Simulation summary

Crystal, Symmetry, Case, Functional, Remark, Result, lab value
SrMnPt, #26, -, DFT-PBE, -, volume 23.0 Å³/atom, -
Y2InAl2N5, #160, -, DFT (LDA), doubtful: it includes the strain energy of another functional's geometry, formation energy -1.28 eV/atom, -
RbCaInP2, #115, +2.4% isotropic strain within the (001) plane, DFT-PBEsol, -, strain normal to the (001) plane -1.311 %, -
Pt3PdGe2Si2, #6, at 4 gigapascals, DFT-r2SCAN, -, lattice constant a 5.635 Å; lattice constant b 3.598 Å; lattice constant c 6.065 Å; density 12.06 g/cm³; mean distance to the nearest neighbour 2.437 Å; shortest distance from Si to its first shell of neighbours 2.392 Å, -
LiCa2ReO6, #225, -, DFT-PBE, -, volume 11.6 Å³/atom, -
ordered Hf0.75Zr0.25S2, #12, "under uniaxial strain of +3% in the [001] direction, other dimensions fixed", PBE+D3(BJ), -, electron effective mass 0.59 m_e, -
ordered Sn0.5Ge0.5S0.25Se0.75, #6, +1.5% isotropic strain within the (001) plane, r²SCAN+rVV10, -, lattice constant a 9.207 Å; lattice constant b 3.975 Å; lattice constant c 11.07 Å; density 5.340 g/cm³; mean distance to the nearest neighbour 2.585 Å; shortest distance from Ge to its first shell of neighbours 2.414 Å, -
AgInTe2, R3m, -, rSCAN, -, density of states within about 0.2 eV of the Fermi level 0.150 states/eV per atom, -
silver fluoborate (AgBF4), #63, -, GW (G0W0@PBE), -, calculated band gap 7.06 eV, -
BP, Fmm2, -, optB88-vdW, -, energy relative to the P63/mmc structure 8.92 meV/atom, -
Li2N3, #12, -, DFT-HSE06, -, calculated band gap 0.00 eV, -
thallium monoselenide (TlSe), #140, -, DFT-PBE, -, volume 30.7 Å³/atom, volume = 28.02 Å³/atom (diffraction)
C54 TiSi2, Fddd, +2% biaxial strain in the (001) plane, PET-OMat-S (machine-learned potential), -, "energy relative to the unstrained cell 9.370 meV/atom; mean in-plane stress, positive in tension 5.152 GPa", -
L12 TiZn3, #221, in the unit cell of VZn3, PET-OMat-S (machine-learned potential), without LO-TO splitting, highest zone-center phonon 280 cm-1, -
In3AlSb4, Pmm2, -0.75% biaxial strain in the (100) plane, DFT-PBEsol, -, volume 32.5 Å³/atom, -
zirconium disulphide (ZrS2), #137, -, DFT (LDA), -, calculated band gap 0.63 eV, "ZrS2 (1T, P-3m1): band gap = 1.7 eV"
Ni2Sn, #194, at 10 gigapascals, vdW-DF-cx, -, calculated band gap 0.00 eV, -
FeIr3Ni3Ge, P4mm, -, DFT-PBEsol, not the ground state, magnetic moment 0.42 μB/atom, -
Zr2Cr2Ni2Si5, #72, -, DFT-PBE, -, volume 13.8 Å³/atom, -
monoclinic caesium dihydrogen phosphate, #11, under +2.25% shear between [001] and [010], DFT (LDA), doubtful, hole mass (harmonic mean over directions) 5.234 m_e, -
CuGaW2O8, P2, +1.5% biaxial strain in the (100) plane, DFT-PBEsol, -, volume 10.8 Å³/atom, -
tungsten mononitride (WN), #216, -, RPBE, -, density of states within about 0.2 eV of the Fermi level 0.922 states/eV per atom; mean Fermi velocity 4.817 10⁵ m/s, -
scandium orthotantalate (ScTaO4), #15, -, DFT-PBE, -, bulk modulus 150 GPa, -
CoPt3Ni2Cu6, #25, -, EAM (force field), -, shear modulus (Hill average) 56.83 GPa; Young's modulus (Hill average) 154.3 GPa, -